Simulation summary

Task: estimate the LDA result for TaNiGe (P-62m).
Answer: volume per atom 13.6 Å³ per atom

Task: estimate the MACE-MPA-0 (machine-learned potential) result for Hf2ZrFe4Ge4 (Immm).
Answer: volume per atom 15.1 Å³ per atom

Q: What does r2SCAN give for ilmenite nickel titanate (R-3) (-2% axial strain in the [0001] direction)?
A: The volume per atom is 9.9 Å³ per atom.
When unstrained NiTiO3 (R-3) is measured, the volume is 10.11 Å³/atom (diffraction).

Q: What does rev-vdW-DF2 give for MoSn2SSe5 (P3m1)?
A: The volume per atom is 23.7 Å³ per atom.

Q: What does r2SCAN give for Pb2SnCdTe4 (R3m) (R3m configuration, 30% heteroatomic pairs)?
A: The volume per atom is 32.5 Å³ per atom.

Task: estimate the r2SCAN result for Cr3Al2B2 (Cmmm) ((001)-plane biaxial strain: -1%) (remark: not the ground state).
Answer: volume per atom 10.4 Å³ per atom

Task: estimate the SevenNet-0 (machine-learned potential) result for EuMgAl3 (I-4m2).
Answer: volume per atom 22.6 Å³ per atom

Q: What does r2SCAN give for Co2AgCu (Pmma)?
A: The volume per atom is 12.7 Å³ per atom.

Q: What does LDA give for chalcopyrite silver gallium selenide?
A: The volume per atom is 23.6 Å³ per atom.
Experimentally, it has a volume of 24.42 Å³/atom (diffraction).

Task: estimate the MACE-MPA-0 (machine-learned potential) result for KNaPuCl6 (Cm) ((001)-plane biaxial strain: +2%).
Answer: volume per atom 34.8 Å³ per atom

Task: estimate the SevenNet-0 (machine-learned potential) result for KCdGeO3F (P-6m2).
Answer: volume per atom 17.8 Å³ per atom

Task: estimate the HSE06+D3 result for ε-tellurium tetraiodide ((001)-plane biaxial strain: -1.2%).
Answer: volume per atom 44.1 Å³ per atom